Calculated properties

Crystal, Symmetry, System, Functional, Computed band gap [eV], measured
FrRb2TaTe4, P-42m, P222 order with 67% unlike pairs, DFT-HSE06, 2.13, -
Mg4HgO5, I4/m, -, DFT-PBEsol, 0.83, -
Ti2MoCo, "Fm-3m, no. 225", -, DFT-PBEsol, 0.00, -
IrCuAl2, "Cmme, no. 67", under an applied pressure of 6 GPa, HSE12s+SOC, 0.00, -
IrCo8, "I4/mmm, no. 139", under an applied pressure of 8 GPa, DFT-r2SCAN, 0.00, -
PbGe2SeTe2, "I4/mmm, no. 139", -, DFT-HSE06, 0.81, -
LaMnAl6, "P4/mmm, no. 123", "AFM, alternating (100) planes", MS-B86bl, 0.00, -
Ni3Cd, "Pmm2, no. 25", at the lattice parameters of Ni3Ag, DFT-r2SCAN, 0.00, -
Li2Cu2CrTe4, "C2/m, no. 12", -, DFT-PBEsol, 0.00, -
Pb2Cd2SnS5, I4mm, +1% biaxial strain in the (110) plane, DFT-HSE06, 0.74, -
ordered Hf1.5Zr0.5C, "R-3m, no. 166", -, OFR2, 0.00, -
Ru3Ni2Al5, "P2/m, no. 10", "(001) biaxial strain, ε = -0.75%", AM05, 0.00, -
Zr3NbTi2Ge4, "Amm2, no. 38", "+1.6% (100) biaxial strain, out-of-plane dimension fixed", r²SCAN-L, 0.00, -
Ir2BC, "P-6m2, no. 187", -, HSEsol, 0.00, -
Zn2InSb2, I4/mmm, -, HSEsol+SOC, 0.00, -
GeI2, P63mc, on the lattice of GeAt2, DFT (LDA), 1.89, unstrained GeI2 (P-3m1): band gap = 2.59 eV (optical measurement)
chalcopyrite AgGaS2, I-42d, -, evGW0@r²SCAN, 2.40, band gap = 2.7 eV
ScGe2GaTe5, "P3m1, no. 156", -, MS2, 0.00, -
ordered In0.5Ga0.25Al0.25As, "I-42m, no. 121", -, DFT-HSE06, 1.06, -
TiIrRhCd, "F-43m, no. 216", -, DFT-HSE06, 0.00, -
Zr3W2, "I4/mmm, no. 139", uniaxial strain ε = +1.6% along [001], DFT-HSE06, 0.00, -
La3YSc2O9, P3m1, -, HSEsol, 4.97, -
CTe2 (carbon ditelluride), "P42/mnm, no. 136", under an applied pressure of 2 GPa, r²SCAN+D3(BJ), 0.15, -
Cd3HgS2Se2, R-3m, -, DFT-HSE06, 0.00, -